HfAg2Rb2O4 (C222) / GW (G0W0 from HSE06) / theoretical band gap: 2.63 eV
Zr4Sr3BaO12 (Amm2) / SG4 / theoretical band gap: 3.52 eV
Al5Pt2Ti (I4/mmm), +1.2% strain applied along the [100] axis / PBEsol / theoretical band gap: 0.00 eV
2H-NbS2 (P63/mmc), +2.25% biaxial strain parallel to (0001) / N12 / theoretical band gap: 0.00 eV; vs lab value: unstrained NbS2 (2H, P63/mmc): band gap = 0 eV (a metal, no gap)
chalcopyrite GaAgSe2, applied [001]–[110] shear of +3.38% / r2SCAN50 / theoretical band gap: 3.86 eV; vs lab value: unstrained GaAgSe2 (chalcopyrite, I-42d): band gap = 1.83 eV (300 K)
BiCdAsO5 (P-1) / PBEsol / theoretical band gap: 2.94 eV
SiBr4 (I-43m), at a pressure of 1 GPa / HSE06+D3 / theoretical band gap: 5.31 eV
NbSb6O12 (R-3) / HSE06 / theoretical band gap: 0.00 eV
TaZrTiSe6 (P3m1), -1.5% biaxial strain parallel to (0001) / HSE06 / theoretical band gap: 0.00 eV
SbS (P63mc) / HSE06+D3(BJ) / theoretical band gap: 0.00 eV
NiCuAl4Ru6 (P3m1) / PBEsol / theoretical band gap: 0.00 eV
VNbZnO6 (Cm), +2% [100] uniaxial strain, lateral dimensions fixed / M08-HX / theoretical band gap: 7.43 eV
Ga2Ca3O6 (I4/mmm), +2% [100] uniaxial strain, lateral dimensions fixed / GW (G0W0 from PBE) / theoretical band gap: 2.95 eV
FePt3Co12 (P4/mmm) / PBEsol / theoretical band gap: 0.00 eV
In7Pd3 (Im-3m) / WC / theoretical band gap: 0.00 eV
C38H40Cl6N6O2S2 (P-1), at 2 GPa / RS-DDH / theoretical band gap: 1.35 eV
ilmenite-type ZnSnO3 (R-3), at 10 GPa / GW (G0W0 from r2SCAN) / theoretical band gap: 3.86 eV; vs lab value: ZnSnO3 (R-3) at ambient pressure: band gap = 3.7 eV (powder, optical absorption)
LaPtGe2 (Cmcm) / WC / theoretical band gap: 0.00 eV
O (I4/mmm), at 6 GPa / HSE12 / theoretical band gap: 0.00 eV
Sn3NbS2Se6 (P2/m), -0.5% strain applied along the [001] axis / rev-vdW-DF2 / theoretical band gap: 0.00 eV
Ti5Cu6Al (Immm), +0.8% biaxial strain in the (010) plane / HSE06 / theoretical band gap: 0.00 eV
Au3MoTe4 (P-43m) / HSE06 / theoretical band gap: 0.00 eV
Mn5PtCoFe (Pmm2) / r2SCAN / theoretical band gap: 0.00 eV
SnTlSbBr6 (P312), -1.2% biaxial strain parallel to (0001) / r2SCAN / theoretical band gap: 2.21 eV